Calculated properties

[DFT-LDA] Cs2SiF6 in Fm-3m, (110) surface, 6.3 Å film: EA = 1.51 eV
[GGA-PBE] TiMoN in I41md, (110) surface, 7.4 Å film (remark: doubtful: it includes the strain energy of another functional's geometry): surface formation energy = 2.69 J/m2
[GLLB-SC] HgSe4SnZn in I-4, #82: hole conductivity effective mass (directional harmonic mean) = 0.261 m0
[GGA-PBEsol] CaCu5-type Co5Gd: average volume per atom = 13.2 A^3/atom; vs measured: volume 14.16 Å³/atom (diffraction)
[GGA-PBEsol] C2ScTa (11-20) surface in R-3m, #166, 6.3 Å thick film: surface formation energy = 3.32 J/m2
[r²SCAN] AgAl3Cu2 in P2/m, #10: a = 4.492 angstrom, length of lattice vector b = 2.820 angstrom, c-axis length = 6.753 angstrom, crystallographic density D_x = 6.131 g/cc, mean distance to the closest neighbouring atom = 2.609 angstrom, lattice parameter β (conventional cell) = 90.16 °
[GGA-PBE] HfNTi in Cmmm, #65, neutral titanium-site vacancy (VTi), 24-atom host supercell, chemical potentials taken from the elemental phases (remark: doubtful: it includes the strain energy of another functional's geometry): formation energy = 3.28 eV
[WC] Hg2K, thin (110)-oriented layer, thickness ~9 Å, Zn replacing the outermost Hg atoms (remark: doubtful): near-Fermi-level density of states (DOS, window half-width ≈ 0.2 eV) = 0.379 states/eV per atom